Computed values

When beta-VAg3O4 is calculated with r²SCAN, the volume is 15 Å³ per atom. Experimentally, VAg3O4 (C2/c) has a volume of 14.55 Å³/atom (153 K, diffraction).
We ran r²SCAN on MoTeO6 (R-3, no. 148) and found that its volume is 12 Å³ per atom.
When CaP3NOF18 (P1, no. 1) is calculated with r²SCAN+rVV10, the volume is 14 Å³ per atom.
We ran r²SCAN on In3Hg2 (I-43d, no. 220) and found that its volume is 28 Å³ per atom.
When rhombohedral LaOF is calculated with r²SCAN, the volume is 16 Å³ per atom. In the lab, LaOF (R-3m) shows a volume of 15.96 Å³/atom (diffraction).
When MnCoTl2O6 (R3, no. 146) is calculated with r²SCAN+U, the volume is 11 Å³ per atom.
When TlS (P63/mmc) is calculated with r²SCAN+rVV10, the volume is 28 Å³ per atom. Experimentally, TlS (I4/mcm) has a volume of 25.76 Å³/atom (diffraction).
When Zr4Hf13C8 (P3m1, no. 156) is calculated with r²SCAN, the volume is 17 Å³ per atom.
When VAgRb2Se4 (Ibam, no. 72) is calculated with r²SCAN+rVV10, the volume is 29 Å³ per atom. In the lab, VAgRb2Se4 (Fddd) shows a volume of 30.71 Å³/atom (diffraction).
When K3Na3MgMn12Ga4As12Te4 (P-3m1) is calculated with r²SCAN, the volume is 25 Å³ per atom.
When Sn4Lu (R-3m, no. 166) is calculated with r²SCAN, the volume is 32 Å³ per atom.
When MgCsH3 (Pnma, no. 62) is calculated with r²SCAN, the volume is 23 Å³ per atom.